{"formula": "Zn₄GeSiO₈", "sg": "P3m1", "xc": "PBE", "calculated minimum direct energy gap [eV]": 1.762}
{"formula": "MgBiVO₅", "sg": "P2₁/c", "case": "+0.8% isotropic strain within the (001) plane", "xc": "r²SCAN", "calculated minimum direct energy gap [eV]": 3.427}
{"formula": "SnWO₅", "sg": "Pm", "case": "uniaxial [001] strain of +2.4%", "xc": "HSE06@PBE", "calculated minimum direct energy gap [eV]": 2.623}
{"formula": "YTlBr₄", "sg": "Cmmm", "case": "uniaxial [001] strain of +2.25%", "xc": "HSE06@PBE", "calculated minimum direct energy gap [eV]": 4.041}
{"formula": "lanthanum niobate (LaNbO₄)", "sg": "P4̄m2", "xc": "HSE06+D3(BJ)", "calculated minimum direct energy gap [eV]": 3.463, "observed": "LaNbO4 (monoclinic fergusonite, C2/c): band gap 4.35 eV (powder, UV-vis diffuse reflectance)"}
{"formula": "cubic SrTiO3", "sg": "Pm-3m", "case": "+3% uniaxial strain along [001], other dimensions held", "xc": "GW (G0W0 from PBE)", "calculated minimum direct energy gap [eV]": 3.479, "observed": "unstrained SrTiO3 (Pm-3m): smallest direct gap 3.74 eV (photoelectrolysis quantum efficiency)"}
{"formula": "AuHO2", "case": "sheet, +1.5% uniaxial strain along a shortest lattice vector, other dimensions held", "xc": "PBE", "remark": "doubtful", "calculated minimum direct energy gap [eV]": 1.663}
{"formula": "molybdenum ditelluride (MoTe₂)", "case": "2D sheet, -2.4% equibiaxial in-plane strain", "xc": "HSE06", "calculated minimum direct energy gap [eV]": 1.800}
{"formula": "RbMgF3", "sg": "Pm-3m", "case": "on the lattice of KMgF3", "xc": "GW (G0W0 from PBE)", "calculated minimum direct energy gap [eV]": 11.96}
{"formula": "Al₄SbPAs₂", "sg": "Pm", "case": "uniaxial [001] strain of +0.75%", "xc": "PBEsol+D3(BJ)", "calculated minimum direct energy gap [eV]": 0.599}
{"formula": "AlTaO4", "sg": "I-4m2", "xc": "GW (G0W0 from PBEsol)", "calculated minimum direct energy gap [eV]": 4.351}
{"formula": "ordered Ga₀.₂Al₀.₈As", "sg": "R3m", "case": "at the lattice parameters of GaAl₄P₅", "xc": "HSE06", "calculated minimum direct energy gap [eV]": 2.776}
{"formula": "BHfN₂Cl", "sg": "I4̄m2", "xc": "HSEsol", "calculated minimum direct energy gap [eV]": 4.412}
{"formula": "CdZn2S2Se", "sg": "I-4m2", "xc": "HSE06", "calculated minimum direct energy gap [eV]": 2.495}
{"formula": "Cs2K3LiO2Te", "sg": "P-4m2", "xc": "r²SCAN", "calculated minimum direct energy gap [eV]": 0.896}
{"formula": "orthorhombic SiSe2", "sg": "Ibam", "case": "+3% biaxial strain in the (100) plane", "xc": "GW (G0W0 from PBE)", "calculated minimum direct energy gap [eV]": 3.622}
{"formula": "ordered InSb₀.₅P₀.₅", "sg": "P4̄m2", "case": "at the lattice parameters of In₂AsP", "xc": "PBE0", "calculated minimum direct energy gap [eV]": 1.317}
{"formula": "Li2SrNb2O7", "sg": "I4/mmm", "case": "+2% biaxial strain in the (001) plane, other dimensions held", "xc": "HSE06@PBE", "calculated minimum direct energy gap [eV]": 3.928}
{"formula": "ordered Rb₀.₅K₀.₅Cl", "sg": "P4/mmm", "case": "uniaxial [001] strain of -2.4%", "xc": "RPBE", "calculated minimum direct energy gap [eV]": 5.217}
{"formula": "Cu₄TiS₄", "sg": "I4̄2m", "case": "20 GPa", "xc": "PBEsol", "calculated minimum direct energy gap [eV]": 1.733}
{"formula": "germanium disulfide (GeS₂)", "sg": "P4₂/nmc", "case": "-3% isotropic strain within the (001) plane", "xc": "PBE+D3(BJ)", "calculated minimum direct energy gap [eV]": 1.596}
{"formula": "Pb₃Ge₅S₃Se₅", "case": "2D sheet", "xc": "HSEsol", "calculated minimum direct energy gap [eV]": 1.628}
{"formula": "tin monoxide (SnO)", "case": "2D sheet, -1.5% uniaxial strain along the shortest lattice vector", "xc": "PBEsol", "calculated minimum direct energy gap [eV]": 3.218}
{"formula": "KPbIClBr", "sg": "Pmmm", "xc": "LDA", "calculated minimum direct energy gap [eV]": 0.928}
{"formula": "Cs₂AgInI₆ double perovskite", "xc": "HSE06", "calculated minimum direct energy gap [eV]": 0.190}
{"formula": "WMoSe₂Te₂", "sg": "P3m1", "case": "+2.25% isotropic strain within the (0001) plane", "xc": "PBE", "calculated minimum direct energy gap [eV]": 0.980}
{"formula": "strontium gallium tantalate (Sr₂GaTaO₆)", "sg": "I4/m", "case": "uniaxially strained by -3% along [001], zero transverse strain", "xc": "HSE06@PBE", "calculated minimum direct energy gap [eV]": 6.107}
{"formula": "ordered In₀.₅Al₀.₅P", "sg": "P4̄m2", "case": "uniaxial [110] strain of -0.5%", "xc": "GW (G0W0 from PBE)", "calculated minimum direct energy gap [eV]": 2.283, "observed": "In0.5Al0.5P (alloy, F-43m): smallest direct gap 2.61 eV (film, 6e+17 carriers per cm³, p-type cladding layer in laser structure, photoreflectance)"}
{"formula": "KTlTeF₆", "sg": "P4₂/mmc", "case": "3 GPa", "xc": "LDA", "calculated minimum direct energy gap [eV]": 3.246}
{"formula": "4H-zinc sulfide", "sg": "P6₃mc", "xc": "r²SCANh", "calculated minimum direct energy gap [eV]": 3.527, "observed": "band gap 3.85 eV (4H)"}
{"formula": "PbTi₂SnO₆", "sg": "P4/mmm", "case": "4.5 GPa", "xc": "HSE06", "calculated minimum direct energy gap [eV]": 2.242}
{"formula": "ordered MgSe₀.₅S₀.₅", "sg": "P4/mmm", "xc": "revPBE", "calculated minimum direct energy gap [eV]": 2.404}